DFT results

BeZnS<sub>2</sub> (space group P3m1, trigonal), +3% strain along [0001], no Poisson relaxation
functional: r²SCAN
hole effective mass (harmonic mean over directions): 0.559 m0

Ca<sub>4</sub>SO<sub>3</sub> (space group Pm-3m, cubic)
functional: GGA-PBE
hole effective mass (harmonic mean over directions): 0.727 m0

ScGaAlN<sub>3</sub> (space group I4mm, tetragonal)
functional: WC
hole effective mass (harmonic mean over directions): 0.321 m0

cubic Rb<sub>2</sub>S
functional: rSCAN
remark: doubtful
hole effective mass (harmonic mean over directions): 2.807 m0

wurtzite AlN (space group P63mc), +4.5% biaxial strain in the (0001) plane, other dimensions held
functional: GGA-PBE
hole effective mass (harmonic mean over directions): 0.604 m0
total energy per atom referenced to zero strain: 60.41 meV atom⁻¹
avg. in-plane stress (+ = tension): 18.48 GPa

ordered Cd<sub>0.5</sub>Zn<sub>0.5</sub>Se (space group P-4m2, tetragonal)
functional: LDA
hole effective mass (harmonic mean over directions): 0.177 m0

BN (space group P-6m2), -3% biaxial strain in the (0001) plane
functional: LDA
remark: doubtful
hole effective mass (harmonic mean over directions): 0.842 m0

zinc-blende CdSe (space group F-43m), -2.4% uniaxial strain along [001], other dimensions held
functional: rSCAN
hole effective mass (harmonic mean over directions): 0.222 m0
total energy per atom referenced to zero strain: 3.333 meV atom⁻¹
uniaxial stress σ (positive in tension): -1.556 GPa
expt.: unstrained CdSe (P63mc): hole mass = 0.6 m_e

HfSiC<sub>2</sub> (space group R3m, rhombohedral), biaxially strained by +2.4% in the (0001) plane, cell otherwise fixed
functional: r²SCAN
remark: doubtful
hole effective mass (harmonic mean over directions): 1.087 m0

cubic perovskite CsHgF<sub>3</sub>, pressure: 5 GPa
functional: GGA-PBE
remark: doubtful
hole effective mass (harmonic mean over directions): 0.756 m0

Li<sub>3</sub>As (space group P6<sub>3</sub>/mmc, hexagonal), in the unit cell of Li<sub>3</sub>P
functional: GGA-PBEsol
hole effective mass (harmonic mean over directions): 0.534 m0

AgScO<sub>2</sub> (space group P6<sub>3</sub>/mmc, hexagonal)
functional: optB88-vdW
hole effective mass (harmonic mean over directions): 1.472 m0

ScAgSe<sub>2</sub> (space group P-3m1, trigonal)
functional: AM05
hole effective mass (harmonic mean over directions): 0.240 m0

ordered Ga<sub>0.5</sub>Al<sub>0.5</sub>Sb (space group P-4m2, tetragonal)
functional: r²SCAN
hole effective mass (harmonic mean over directions): 0.130 m0

ordered Mg<sub>0.5</sub>Zn<sub>0.5</sub>Se (space group P3m1, trigonal), under biaxial strain of -1% in the (0001) plane
functional: MS2
hole effective mass (harmonic mean over directions): 0.394 m0

3C-GaP, under biaxial strain of -2.25% in the (001) plane
functional: GGA-PBE
hole effective mass (harmonic mean over directions): 0.198 m0
total energy per atom referenced to zero strain: 9.253 meV atom⁻¹
avg. in-plane stress (+ = tension): -3.234 GPa
expt.: unstrained GaP (F-43m): hole mass = 0.5 m_e (298 K)

ordered K<sub>0.25</sub>Na<sub>0.75</sub>I (space group Pm-3m, cubic)
functional: r²SCAN
hole effective mass (harmonic mean over directions): 0.857 m0

MgHgS2 (space group P-4m2), +2% biaxial strain in the (001) plane, other dimensions held
functional: GGA-PBEsol
hole effective mass (harmonic mean over directions): 0.324 m0
total energy per atom referenced to zero strain: 7.303 meV atom⁻¹
avg. in-plane stress (+ = tension): 2.349 GPa

half-Heusler LiZnAs (space group F-43m, cubic)
functional: LDA
hole effective mass (harmonic mean over directions): 0.122 m0

wolframite-type InTaO<sub>4</sub>
functional: mBJ
hole effective mass (harmonic mean over directions): 2.371 m0

hawleyite (CdS), biaxially strained by -2.25% in the (111) plane, cell otherwise fixed
functional: GGA-PBEsol
hole effective mass (harmonic mean over directions): 0.277 m0
total energy per atom referenced to zero strain: 11.51 meV atom⁻¹
avg. in-plane stress (+ = tension): -3.388 GPa
expt.: unstrained CdS (wurtzite, P63mc): hole mass = 0.8 m_e

wurtzite SiC, +2.25% shear, axes [0001] and [11-20]
functional: RPBE
hole effective mass (harmonic mean over directions): 0.654 m0
total energy per atom referenced to zero strain: 2.540 meV atom⁻¹
σ<sub>shear</sub>: 3.381 GPa
expt.: unstrained SiC (phase not stated): hole mass = 1 m_e (mean value)

KO3Cl phase II (space group R3m)
functional: r²SCAN
hole effective mass (harmonic mean over directions): 2.663 m0

LiAlTe<sub>2</sub> (space group I-42d, tetragonal)
functional: GGA-PBEsol
hole effective mass (harmonic mean over directions): 0.413 m0
shear modulus (VRH average): 12.31 GPa
E<sub>VRH</sub>: 32.46 GPa
c<sub>11</sub>: 41.40 GPa
c<sub>12</sub>: 20.27 GPa
c<sub>13</sub>: 26.38 GPa

antifluorite Na<sub>2</sub>Se (space group Fm-3m, cubic)
functional: PBEsol+SOC
hole effective mass (harmonic mean over directions): 0.694 m0

KBr (space group Fm-3m, cubic), in the unit cell of RbBr
functional: PBE+SOC
hole effective mass (harmonic mean over directions): 1.498 m0

MgGeN<sub>2</sub> (space group R3m, rhombohedral)
functional: r²SCAN
remark: doubtful
hole effective mass (harmonic mean over directions): 0.540 m0

zinc-blende ZnSe (space group F-43m)
functional: GGA-PBEsol
hole effective mass (harmonic mean over directions): 0.217 m0
shear modulus (VRH average): 28.82 GPa
E<sub>VRH</sub>: 75.39 GPa
c<sub>11</sub>: 89.38 GPa
c<sub>12</sub>: 53.51 GPa
expt.: hole mass = 0.6 m_e (density-of-states), shear modulus = 29 GPa (polycrystal, 298 K), Young's modulus = 67.2 GPa (polycrystal, 298 K, chemical vapour deposited), C11 = 85.9 GPa (295 K, ultrasonic pulse echo), C12 = 50.6 GPa (zinc blende)

ZnSiN<sub>2</sub> (space group P3m1, trigonal), under biaxial strain of -1% in the (0001) plane
functional: PBE+D3(BJ)
hole effective mass (harmonic mean over directions): 0.729 m0
total energy per atom referenced to zero strain: 2.622 meV atom⁻¹
avg. in-plane stress (+ = tension): -4.028 GPa

GaAl<sub>2</sub>SbP<sub>2</sub> (space group P3m1, trigonal)
functional: r2SCAN+rVV10
remark: doubtful: the gap is so narrow that the bands may be inverted
hole effective mass (harmonic mean over directions): 0.253 m0

antifluorite Li<sub>2</sub>Te (space group Fm-3m, cubic)
functional: LDA
hole effective mass (harmonic mean over directions): 0.445 m0

ordered AlAs<sub>0.75</sub>P<sub>0.25</sub> (space group P-43m, cubic)
functional: r²SCAN
hole effective mass (harmonic mean over directions): 0.287 m0
formation energy referenced to the F-43m phases of AlAs and AlP: 5.058 meV atom⁻¹